| Crystal | Symmetry | System | Theory | Remark | Result | measured |
|---|---|---|---|---|---|---|
| Cd₃MgTe₄(110) slab | #215 | - | HSE06, as a correction to r2SCAN+rVV10 | - | ionisation energy by HSE06 5.93 eV; electron affinity by HSE06 at the most stable face 3.94 eV | - |
| NbNd₂KO₆(011) slab | #14 | against: TiO2 | HSE06, as a correction to r2SCAN+rVV10 | about 0.7 eV more on a face of like energy; 4f levels left out | ionisation energy by HSE06 4.75 eV; electron affinity by HSE06 -0.49 eV | - |
| In₂BaTe₂S₂(011) slab | #66 | - | HSE06, as a correction to r2SCAN+rVV10 | - | ionisation energy by HSE06 6.22 eV; electron affinity by HSE06 at the most stable face 3.73 eV | - |
| Cd₄TeS₃(110) slab | #215 | - | HSE06, as a correction to r2SCAN+rVV10 | - | ionisation energy by HSE06 6.26 eV; electron affinity by HSE06 at the most stable face 4.57 eV | - |
| La₂O₂Te(103) slab | #139 | - | HSE06, as a correction to r2SCAN+rVV10 | - | ionisation energy by HSE06 4.52 eV; electron affinity by HSE06 1.63 eV | - |
| WCa₃O₆(112̄0) slab | #148 | - | HSE06, as a correction to r2SCAN+rVV10 | from the mean of two faces 0.8 eV apart; about 0.6 eV less on a face of like energy | ionisation energy by HSE06 6.25 eV; electron affinity by HSE06 1.34 eV | - |
| HgAg₂SiTe₄(001) slab | #121 | - | HSE06, as a correction to r2SCAN+rVV10 | about 0.4 eV more on a face of like energy | ionisation energy by HSE06 4.97 eV; electron affinity by HSE06 at the most stable face 4.29 eV | - |
| Sr2HfS4 | Pbam | (111) surface | HSE06, as a correction to r2SCAN+rVV10 | about 0.8 eV more on a face of like energy | ionisation energy by HSE06 4.78 eV; electron affinity by HSE06 at the most stable face 2.38 eV | - |
| CdCa₂P₂(130) slab | #36 | - | HSE06, as a correction to r2SCAN+rVV10 | - | ionisation energy by HSE06 3.63 eV; electron affinity by HSE06 1.64 eV | - |
| SiSe(010) slab | #36 | - | HSE06, as a correction to r2SCAN+rVV10 | - | ionisation energy by HSE06 5.11 eV; electron affinity by HSE06 at the most stable face 3.86 eV | - |
| Zn₂CdTe₂Se(010) slab | #9 | - | HSE06, as a correction to r2SCAN+rVV10 | - | ionisation energy by HSE06 5.70 eV; electron affinity by HSE06 at the most stable face 3.73 eV | - |
| Si2BP | I-42d | (100) surface, against: Si | HSE06, as a correction to r2SCAN+rVV10 | - | ionisation energy by HSE06 5.05 eV; electron affinity by HSE06 4.11 eV | - |
| Hg(SCN)2 | C2/m | (001) surface | HSE06, as a correction to r2SCAN+rVV10 | - | ionisation energy by HSE06 6.76 eV; electron affinity by HSE06 3.42 eV | - |
| WSeS(0001) slab | #164 | - | HSE06, as a correction to r2SCAN+rVV10 | about 0.7 eV less on a face of like energy | ionisation energy by HSE06 5.38 eV; electron affinity by HSE06 at the most stable face 4.27 eV | - |
| GaIn₇As₈(100) slab | #115 | - | HSE06, as a correction to r2SCAN+rVV10 | - | ionisation energy by HSE06 5.15 eV; electron affinity by HSE06 at the most stable face 4.47 eV | - |
| zinc-blende ZnTe(110) slab | - | - | HSE06, as a correction to r2SCAN+rVV10 | - | ionisation energy by HSE06 5.59 eV; electron affinity by HSE06 3.16 eV | ionisation energy = 5.75 eV ((110) face); ZnTe (zincblende, F-43m): electron affinity = 3.53 eV |
| La₂O₆S(201̄) slab | #15 | - | HSE06, as a correction to r2SCAN+rVV10 | - | ionisation energy by HSE06 7.20 eV; electron affinity by HSE06 0.43 eV | - |
| CoC₂N₄H₂(101) slab | #58 | - | HSE06, as a correction to r2SCAN+rVV10 | the crystal distorts in a learned potential | ionisation energy by HSE06 5.91 eV; electron affinity by HSE06 2.66 eV | - |
| trirutile MgSb₂O₆(110) slab | - | - | HSE06, as a correction to r2SCAN+U+rVV10 | - | ionisation energy by HSE06 9.32 eV; electron affinity by HSE06 at the most stable face 6.05 eV | - |
| Al₂Cu₂Te₃S(110) slab | #5 | - | HSE06, as a correction to r2SCAN+rVV10 | from the mean of two faces 0.4 eV apart | ionisation energy by HSE06 5.59 eV; electron affinity by HSE06 3.54 eV | - |
| MgPb₂TeO₆(100) slab | #225 | - | HSE06, as a correction to r2SCAN | the crystal distorts in a learned potential | ionisation energy by HSE06 6.81 eV; electron affinity by HSE06 2.58 eV | - |
| SnBeCu₂Te₄(100) slab | #82 | - | HSE06, as a correction to r2SCAN+rVV10 | a learned potential puts a cut that couldn't be used 0.11 J/m² lower | ionisation energy by HSE06 5.34 eV; electron affinity by HSE06 at the most stable face 4.58 eV | - |
| GaBiO₃(100) slab | #62 | against: CdTe | HSE06, as a correction to r2SCAN+U+rVV10 | - | ionisation energy by HSE06 6.35 eV; electron affinity by HSE06 2.33 eV | - |
| Al₈SbAs₇(110) slab | #216 | - | HSE06, as a correction to r2SCAN | - | ionisation energy by HSE06 5.57 eV; electron affinity by HSE06 3.91 eV | - |
| Nd3NS3 | Pnma | (100) surface | HSE06, as a correction to r2SCAN+rVV10 | 4f levels left out | ionisation energy by HSE06 5.22 eV; electron affinity by HSE06 3.31 eV | - |
| GaBiTeO₆(0001) slab | #149 | atoms: as cut, against: SiC | HSE06, as a correction to r2SCAN | - | ionisation energy by HSE06 4.10 eV; electron affinity by HSE06 0.47 eV | - |
| SnPb₃Te₄(001) slab | #123 | - | HSE06, as a correction to r2SCAN+rVV10 | - | ionisation energy by HSE06 4.01 eV; electron affinity by HSE06 3.51 eV | - |
| Ti₂MnMgO₆(112̄0) slab | #146 | - | HSE06, as a correction to r2SCAN+U+rVV10 | a learned potential puts a cut that couldn't be used 0.30 J/m² lower | ionisation energy by HSE06 6.73 eV; electron affinity by HSE06 at the most stable face 3.21 eV | - |
| Tl2SnCl4F2 | C2/m | (110) surface | HSE06, as a correction to r2SCAN+rVV10 | - | ionisation energy by HSE06 8.30 eV; electron affinity by HSE06 at the most stable face 3.52 eV | - |
| K2Hg2NiBr8 | C2/m | (11-1) surface | HSE06, as a correction to r2SCAN+rVV10 | - | ionisation energy by HSE06 6.38 eV; electron affinity by HSE06 at the most stable face 3.64 eV | - |
| BeHg₄Se₅(210) slab | #82 | - | HSE06, as a correction to r2SCAN+rVV10 | - | ionisation energy by HSE06 5.81 eV; electron affinity by HSE06 5.12 eV | - |
| In₂Te₅(001) slab | #9 | - | HSE06, as a correction to r2SCAN+rVV10 | - | ionisation energy by HSE06 5.16 eV; electron affinity by HSE06 3.74 eV | - |